Q: What does hybrid DFT (HSE06) give for a sheet of Hf3Se2S4?
A: The calculated Eg is 1.67 eV.

Task: estimate the PBE+D3(BJ) result for monoclinic Hf2ZrTiTe8 (hafnium zirconium titanium telluride) in P2/m.
Answer: calculated Eg 0.00 eV

Q: What does HSE06@PBE give for the (010) facet of orthorhombic Ga2AlAs3 (gallium aluminum arsenide) in Imm2 (18.3 Å film)?
A: The calculated Eg is 1.58 eV.

Task: estimate the PBE0@PBE result for rhombohedral Ge4Te3Se in R3m.
Answer: calculated Eg 1.30 eV

Q: What does DFT (r2SCAN) give for chalcopyrite MgGeAs2?
A: The calculated Eg is 1.19 eV.

Q: What does DFT-PBE give for the (010) facet of orthorhombic Zn2SiO4 in Pbam (4.7 Å film)?
A: The calculated Eg is 1.77 eV.
Experiment gives bulk Zn2SiO4 (willemite, R-3) a band gap of 5.4 eV.

Q: What does DFT-PBE give for monoclinic HfNb2Zr2N5 (hafnium niobium zirconium nitride) in Cm?
A: The calculated Eg is 0.00 eV.

Q: What does DFT-PBE give for the (010) surface of MoGe2 in Pnma (5.2 Å film)?
A: The calculated Eg is 0.00 eV.
Measurements on bulk MoGe2 (phase not stated) find a band gap of 0 eV (metallic, no gap).

Task: estimate the hybrid DFT (HSE06) result for a sheet of monoclinic Sn4SSe7 in Pm (1 layer).
Answer: calculated Eg 1.47 eV

Task: estimate the DFT-PBE result for the (100) facet of orthorhombic TiS2 (titanium sulfide) in Pca21 (12.2 Å film).
Answer: calculated Eg 0.71 eV
As measured, TiS2 (P-3m1) has a band gap of 0.3 eV (give or take 0.1, an indirect gap, at an unstated temperature, by angle-resolved photoemission, on a nearly stoichiometric sample).

Task: estimate the PBE+D3(BJ) result for the (11-20) facet of CuPt-ordered Ga2AsSb in R3m (8.5 Å film).
Answer: calculated Eg 0.76 eV
As measured, bulk GaAs0.5Sb0.5 (alloy, F-43m) has a band gap of 0.81 eV.

Task: estimate the DFT-PBE result for the (001) facet of scheelite-type MoSrO4 in I41/a (9.1 Å film).
Answer: calculated Eg 3.66 eV

Q: What does DFT (r2SCAN) give for the (001) facet of B1 PbS (18.0 Å film)?
A: The calculated Eg is 1.45 eV.
Measurements on bulk PbS (galena, Fm-3m) find a band gap of 0.4 eV.

Q: What does DFT (LDA) give for a (100) film of RbGaF4 (rubidium gallium fluoride) (about 7 Å thick (on the ordered crystal's own axes), with Br for the outermost F)?
A: The calculated Eg is 4.04 eV.

Task: estimate the HSE06@PBE result for the (010) facet of orthorhombic Al2GaP2As in Imm2 (9.8 Å film).
Answer: calculated Eg 1.58 eV

Task: estimate the DFT (r2SCAN) result for the (001) facet of rock-salt AgBr in Fm-3m (5.8 Å film).
Answer: calculated Eg 1.81 eV
When bulk AgBr (Fm-3m) is measured, the band gap is 2.68 eV.

Q: What does DFT-PBE give for the (111) facet of vacancy-ordered double perovskite SnCs2I6 (20.9 Å film)?
A: The calculated Eg is 0.41 eV.

Q: What does PBE0@PBE give for the (100) surface of stishovite (SiO2) in P42/mnm (8.5 Å film)?
A: The calculated Eg is 7.27 eV.
Experiment gives bulk SiO2 (P42/mnm) an optical gap of 8.75 eV (single crystal, 290 K, optical absorption threshold).

Q: What does HSE06+D3(BJ) give for the (010) facet of orthorhombic In3PSb2 in Imm2 (20.1 Å film)?
A: The calculated Eg is 0.87 eV.

Q: What does DFT-PBEsol give for the (010) surface of ZrTiN2 in Pmmn (8.9 Å film)?
A: The calculated Eg is 0.00 eV.

Q: What does HSE06@PBE give for monoclinic InAl2Ga3N6 (indium aluminum gallium nitride) in Pm?
A: The calculated Eg is 2.66 eV.

Q: What does r2SCAN0+D4 give for tetragonal K2Na3Cl5 (potassium sodium chloride) in I4/mmm?
A: The calculated Eg is 7.45 eV.

Task: estimate the HSE06@PBE result for the (010) facet of orthorhombic YTlBr4 (yttrium thallium bromide) in Cmmm (10.5 Å film).
Answer: calculated Eg 4.35 eV

Task: estimate the WC result for the (11-20) surface of TaP in P-6m2 (6.6 Å film).
Answer: calculated Eg 0.00 eV
In experiments on bulk TaP (I41md), the band gap is 0 eV (metallic, no gap).

Task: estimate the hybrid DFT (HSE06) result for the (001) facet of arsenopyrite-type RuSbTe (12.1 Å film).
Answer: calculated Eg 0.00 eV
When bulk RuSbTe (P21/c) is measured, the band gap is 0.5 eV.

Task: estimate the PBE+D4 result for a sheet of rhombohedral Bi2Te2Se in R-3m (1 layer).
Answer: calculated Eg 0.94 eV
In experiments on bulk Bi2Te2Se (R-3m), the band gap is 0.3 eV.

Q: What does rev-vdW-DF2 give for a sheet of GeO in P4/nmm (3 layers)?
A: The calculated Eg is 1.30 eV.

Q: What does DFT (LDA) give for a sheet of monoclinic TiHfS2Se2 in P2/m (3 layers)?
A: The calculated Eg is 0.00 eV.

Q: What does DFT (LDA) give for rhombohedral GeSb2S2Te2 in R3m?
A: The calculated Eg is 0.00 eV.

Task: estimate the hybrid DFT (HSE06) result for the (10-10) facet of wurtzite BN (8.8 Å film).
Answer: calculated Eg 5.17 eV
Experimentally, bulk BN (hexagonal, P63/mmc) has a band gap of 5.97 eV (bulk).

Q: What does RPBE give for the (11-20) facet of trigonal MnFeTe2 (manganese iron telluride) in P-3m1 (8.3 Å film)?
A: The calculated Eg is 0.00 eV.

Task: estimate the DFT (r2SCAN) result for the (001) facet of orthorhombic Mg-La-Ni compound Mg2LaNi in Cmcm (4.1 Å film).
Answer: calculated Eg 0.00 eV